Calculated properties

Formula, Symmetry, Case, Method, Result, experimental value
RbSnClF2, Cmc21, -, HSE06, volume 29 Å³/atom, -
Au₂AsS₂, C2/m, -, HSE06, calculated band gap 1.5 eV, -
potassium silver sulfide (KAgS), Pnma, -, HSEsol, volume 31 Å³/atom, -
MgNb2B5, Cmcm, -, PBE, formation energy -0.5 eV/atom, -
TlMgPS4, I-4, -, r²SCAN+rVV10, magnetic moment 0.0 μB/atom, -
Ba2CuO2Cl2, I4/mmm, -, r²SCAN, largest atomic moment 0.50 μB; magnetisation 0.00 T; lead of parallel spins over the best other order -65 meV per magnetic atom, -
KMg2NiH8, P-3m1, -, PBE, volume 11 Å³/atom, -
AuCd intermetallic, Cmcm, -, r²SCAN, magnetic moment 0.0 μB/atom, -
potassium ruthenium phosphide (KRu₂P₂), I4/mmm, -, r²SCAN, formation energy -0.7 eV/atom, -
AlSO₅H, C2/c, -, r²SCAN, volume 10 Å³/atom, -
CuGeTa4Te4, Ibam, -, PBE, volume 26 Å³/atom, -
LaRh intermetallic, Cmcm, -, PBE, calculated band gap 0.0 eV, -
SiBr3, C2/m, -, r²SCAN+D4, volume 34 Å³/atom, "volume 33.76 Å³/atom (173 K, diffraction)"
KLiSO4, P63, -, DD-r²SCANH, excess of the least direct gap over the band gap by DD-r2SCANH 0.09 eV, -
Mn2FeO6, P42/mnm, -, r²SCAN+U, density 5.09 g/cm³, -
CsFeS₂O₈, P3̄, element: Fe, PBEsol+U+V (U and V by linear response), largest moment of an atom by PBEsol+U+V 4.01 μB, -